orthorhombic AgNCO in Cmcm | GW (G₀W₀@PBE) | calculated band gap: 3.49 eV; vs experimental value: optical gap = 4.0 eV (optical)